Computed values

optPBE-vdW predicts that monoclinic magnesium zirconium oxide Mg$_{2}$ZrO$_{4}$ (space group C2/m) has a calculated band gap of 3.93 eV.

r²SCAN+rVV10 gives tetragonal lanthanum lead oxide La$_{6}$Pb$_{3}$O$_{2}$ (space group I4/mmm) a volume of 29.3 Å³/atom.

BEEF-vdW predicts that HfNbCN (space group P4/mmm) has an energy of formation of -1.11 eV/atom.

mBEEF gives tetragonal strontium gallium nitride SrGaN (space group P4/nmm) an energy of formation of -0.69 eV/atom.

BEEF-vdW predicts that monoclinic AsB$_{5}$N$_{2}$PSb (space group Cm) has a volume of 10.8 Å³/atom.

PET-MAD-S 1.6 (machine-learned potential) predicts that RbRhTe2 (space group R-3m) has an energy of formation of -0.72 eV/atom.

MS-B86bl gives CdHgZn2Se4 (space group P-42m) (+3% shear strain between [110] and [001]) an energy relative to the unstrained cell of 1.470 meV/atom and a shear stress of 0.827 GPa.

PET-MAD-S 1.6 (machine-learned potential) gives tetragonal magnesium boronitride (space group P4/mmm) (P = 4 GPa) a volume of 10.4 Å³/atom. Experimentally, Mg3BN3 (P63/mmc) at ambient pressure has a volume of 12.46 Å³/atom (diffraction).

r2SCAN predicts that orthorhombic intermetallic HfPtNiCu (space group Pmmm) has a volume of 14.4 Å³/atom.

PBEsol gives HgCu3S3Te (space group R3m) a density of states within about 0.2 eV of the Fermi level of 0.722 states/eV per atom.

LDA predicts that trigonal intermetallic AuPd$_{4}$In (space group P3m1) (with the lattice vectors of AuAg$_{4}$In) has a calculated band gap of 0.00 eV.

rVV10 predicts that tetragonal beryllium dicarbide (space group P4$_{2}$/mnm) has a volume of 10.1 Å³/atom.